DFT results

HSE06 gives HfSr2GeO6 [I4/m] a computed minimum direct band gap of 6.45 eV.
HSEsol gives GaK3As2 [Ibam] a computed minimum direct band gap of 1.22 eV, a ρ_calc of 3.02 g/cm³ and an energy relative to competing phases of -15 meV per atom.
HSE06 predicts that AgSiAs [R3m] has a computed minimum direct band gap of 1.87 eV.
HSE06 predicts that Rb2LiAsS4 [I-42m] has a computed minimum direct band gap of 3.37 eV.
HSE06 gives phospham [P1] a computed minimum direct band gap of 5.64 eV.
HSE06 predicts that LaLiOTe [P4/nmm] has a computed minimum direct band gap of 3.12 eV.
HSE06 predicts that CsBSe3 [Cc] has a computed minimum direct band gap of 2.76 eV.
r²SCANh predicts that BaZnSiO4 [P63] has a computed minimum direct band gap of 5.23 eV, a ρ_calc of 4.72 g/cm³ and an energy relative to competing phases of 9 meV per atom.
HSEsol gives Ag4KI5 [P3m1] a computed minimum direct band gap of 2.02 eV, a ρ_calc of 5.10 g/cm³ and an energy relative to competing phases of 35 meV per atom.
HSE06 predicts that ferroelectric sodium nitrite has a computed minimum direct band gap of 4.55 eV. When it is measured, the optical gap is 3.14 eV (293.15 K, optical absorption edge).
r²SCAN+D4 gives (P3N3Br6)(Br2) [Cm] a computed minimum direct band gap of 2.83 eV.
r²SCAN gives Sr2SiC4N8 [I-4] a computed minimum direct band gap of 5.08 eV.
r²SCANh predicts that NbCd2LuO6 [R3] has a computed minimum direct band gap of 3.89 eV and a ρ_calc of 7.48 g/cm³.
r²SCAN predicts that calcium arsenide [P-3m1] has a computed minimum direct band gap of 2.08 eV.
HSE06 gives YGeTe3 [R-3] a computed minimum direct band gap of 1.63 eV.
r²SCAN+U gives Co2BiLaO6 [P4mm] a computed minimum direct band gap of 1.71 eV.
r²SCAN gives wurtzstannite MnCu2GeS4 a computed minimum direct band gap of 1.14 eV. As measured, MnCu2GeS4 (Pmn21) has a band gap of 2.21 eV (orthorhombic wurtz-stannite, powder, diffuse reflectance UV-vis-NIR).
HSE06 gives PdI2Br [C2] a computed minimum direct band gap of 0.61 eV.
r²SCAN+U predicts that AlFeBi2O6 [C2/m] has a computed minimum direct band gap of 1.93 eV.
HSE06 predicts that potassium lead sulfate [R-3m] has a computed minimum direct band gap of 6.19 eV, a ρ_calc of 4.24 g/cm³ and an energy relative to competing phases of -10 meV per atom. Experiment gives it a density of 4.33 g/cm³ (trigonal, directly measured density).
HSE06 predicts that Li2PO2N [Cmc21] has a computed minimum direct band gap of 7.61 eV.
PBE gives indium sulfide [Pmmn] a computed minimum direct band gap of 1.25 eV. In experiments on In2S3 (β, I41/amd), the smallest direct gap is 2.03 eV (300 K, optical).
r²SCAN predicts that NbOsLi2O6 [R3] has a computed minimum direct band gap of 0.99 eV.
HSE06 predicts that TaHfSrTlO6 [F-43m] has a computed minimum direct band gap of 3.09 eV.
r²SCAN+rVV10 gives VRbBr3 [P63/mmc] a computed minimum direct band gap of 2.44 eV.
HSE06 gives V2InNa3O8 [C2/m] a computed minimum direct band gap of 5.08 eV.
HSE06 gives ThSrBr6 [R-3] a computed minimum direct band gap of 5.54 eV.
r²SCAN+rVV10 gives CuBaTeO4 [Cc] a computed minimum direct band gap of 1.12 eV.
r²SCAN gives Ba3Mn2Fe2O8 [P-4] a computed minimum direct band gap of 1.56 eV.
HSE06 predicts that layered perovskite strontium orthotitanate has a computed minimum direct band gap of 3.76 eV, a ρ_calc of 5.04 g/cm³ and an energy relative to competing phases of -11 meV per atom. As measured, it has a density of 4.7 g/cm³.
HSE06 gives Rb2NaP [P63/mmc] a computed minimum direct band gap of 0.90 eV.
HSE06 gives Tl2O2F [C2/m] a computed minimum direct band gap of 1.65 eV.